First-principles data

CdGeP2 [R3m]
functional: GGA-PBEsol
calculated VBM–CBM gap: 0.00 eV
experimental value: CdGeP2 (I-42d): band gap 1.8 eV